Y3Sc3In2N8 [#6] by DFT-r2SCAN => lattice constant a 6.609 Å, lattice constant b 3.325 Å, lattice constant c 9.974 Å
RbICl6 [#166] by DFT-HSE06 => lattice constant a 10.37 Å, lattice constant c 8.672 Å, density 2.620 g/cm³, mean distance to the nearest neighbour 2.598 Å, mean distance from Rb to its 12 nearest neighbours 3.748 Å
Ti2Al5 [#2] by DFT-r2SCAN => lattice constant a 2.890 Å, lattice constant b 6.255 Å, lattice constant c 6.996 Å
InGa5As3Sb3 [#25] by DFT-PBEsol => lattice constant a 4.211 Å, lattice constant b 4.217 Å, lattice constant c 17.87 Å
HfNb2Cr2N5 [#160], Mo at the Cr position (Mo(Cr)) (site 1 of 2), 1 of 8 replaced by DFT-r2SCAN => lattice constant a 3.105 Å, lattice constant c 36.99 Å, mean distance from the doped site to its 6 nearest neighbours 2.211 Å, change in volume per atom 0.681 %
HfNb3Mo2N6 [#156], Cr at the Mo position (Cr(Mo)) (site 2 of 2), 1 of 8 replaced by DFT-PBEsol => lattice constant a 2.961 Å, lattice constant c 16.39 Å, mean distance from the doped site to its 6 nearest neighbours 2.208 Å, change in volume per atom -0.181 %
Ag2MnF6 [#12], Pb at the Ag position (Pb(Ag)), 1 of 6 replaced by DFT-PBEsol => lattice constant a 5.429 Å, lattice constant b 9.372 Å, lattice constant c 4.898 Å, mean distance from the doped site to its 6 nearest neighbours 2.437 Å, change in volume per atom 2.721 %
TaMo15Ga8C8 [#156] by DFT-r2SCAN => lattice constant a 6.132 Å, lattice constant c 13.07 Å
Al2SiO5 [Pnnm] by DFT-HSE06 => lattice constant a 7.793 Å, lattice constant b 7.894 Å, lattice constant c 5.555 Å [experimental value: a = 7.798, b = 7.903 Å (andalusite, single crystal, 298 K, Pnnm setting, single-crystal X-ray diffraction, on the paper's own axes)]
Fr2AsCl5 [#107], S at the Cl position (S(Cl)) (site 2 of 2), 1 of 20 replaced by DFT-HSE06 => lattice constant a 7.957 Å, lattice constant c 9.687 Å, mean distance from the doped site to its nearest neighbour 2.134 Å, change in volume per atom 0.103 %
Pd2Ge [#157], Cu at the Pd position (Cu(Pd)) (11-fold site), 1 of 18 replaced by DFT-r2SCAN => lattice constant a 6.707 Å, lattice constant c 3.449 Å, mean distance from the doped site to its 11 nearest neighbours 2.760 Å, change in volume per atom -0.434 %
TiNi2Al5 [P2/m], In substituting for Al (site 3 of 4), 1 in 20 by DFT-r2SCAN => lattice constant a 4.615 Å, lattice constant b 5.613 Å, lattice constant c 4.626 Å, mean distance from the doped site to its 12 nearest neighbours 2.805 Å, change in volume per atom 1.652 %